Simulation summary

r2SCAN meta-GGA gives Cd2SeTe (R3m) an elastic stiffness c33 of 74.47 GPa, an elastic stiffness c44 of 12.95 GPa, a VRH Poisson's ratio of 0.353, a polycrystalline longitudinal elastic wave velocity v$_l$ of 3.413 km/s, a v$_t$ (polycrystal) of 1.628 km/s and a θ$_D$ from elastic constants of 172.2 K.

Experimentally, BN (P63/mmc) has a C33 of 27 GPa (hexagonal layered, inelastic x-ray scattering), a C44 of 7.7 GPa (hexagonal layered, inelastic x-ray scattering) and a Poisson's ratio of 0.3 (hexagonal (h-BN)). rev-vdW-DF2 predicts that hexagonal BN has an elastic stiffness c33 of 36.22 GPa, an elastic stiffness c44 of 3.82 GPa and a VRH Poisson's ratio of 0.226.

As measured, LiCoO2 (R-3m) has a Poisson's ratio of 0.24 (pulse-echo ultrasound), a longitudinal speed of sound of 6.96 km/s (roughly, at 95% of full density, by pulse-echo ultrasound, on a textured polycrystal) and a transverse speed of sound of 4.088 km/s (polycrystal, 95% dense, ultrasonic pulse-echo). revPBE predicts that HT-LiCoO2 has an elastic stiffness c33 of 209.6 GPa, an elastic stiffness c44 of 55.84 GPa, a VRH Poisson's ratio of 0.251, a polycrystalline longitudinal elastic wave velocity v$_l$ of 7.246 km/s, a v$_t$ (polycrystal) of 4.179 km/s and a θ$_D$ from elastic constants of 678.5 K.

DFT (PBEsol) gives ordered ZnS$_{0.5}$Se$_{0.5}$ (#115) an elastic stiffness c33 of 97.64 GPa, an elastic stiffness c44 of 43.21 GPa, a VRH Poisson's ratio of 0.309, a polycrystalline longitudinal elastic wave velocity v$_l$ of 4.853 km/s, a v$_t$ (polycrystal) of 2.552 km/s and a θ$_D$ from elastic constants of 309.2 K.

DFT (PBEsol) predicts that TaN (P63/mmc) has an elastic stiffness c33 of 847.0 GPa, an elastic stiffness c44 of 293.2 GPa, a VRH Poisson's ratio of 0.248, a polycrystalline longitudinal elastic wave velocity v$_l$ of 6.486 km/s, a v$_t$ (polycrystal) of 3.756 km/s and a θ$_D$ from elastic constants of 564.6 K.

DFT-LDA predicts that ordered ZnSe$_{0.5}$Te$_{0.5}$ (#156) has an elastic stiffness c33 of 122.0 GPa, an elastic stiffness c44 of 22.12 GPa, a VRH Poisson's ratio of 0.311, a polycrystalline longitudinal elastic wave velocity v$_l$ of 4.134 km/s, a v$_t$ (polycrystal) of 2.167 km/s and a θ$_D$ from elastic constants of 249.3 K.

Experiment gives C (Fd-3m) a Vickers hardness of 96 GPa. Experiment gives C (diamond, Fd-3m) a Poisson's ratio of 0.07 (CVD), a longitudinal speed of sound of 18.6 km/s and a transverse speed of sound of 12300 m/s. DFT (PBE) predicts that hexagonal diamond (C) has an elastic stiffness c33 of 1292 GPa, an elastic stiffness c44 of 465.1 GPa, a VRH Poisson's ratio of 0.064, a Vickers hardness predicted by an empirical model of 79.86 GPa, a polycrystalline longitudinal elastic wave velocity v$_l$ of 18.07 km/s and a v$_t$ (polycrystal) of 12.33 km/s.

DFT (PBEsol) gives Th$_2$Pd (#140) an elastic stiffness c33 of 118.6 GPa, an elastic stiffness c44 of 28.96 GPa, a VRH Poisson's ratio of 0.382, a polycrystalline longitudinal elastic wave velocity v$_l$ of 3.177 km/s, a v$_t$ (polycrystal) of 1.391 km/s and a θ$_D$ from elastic constants of 158.9 K.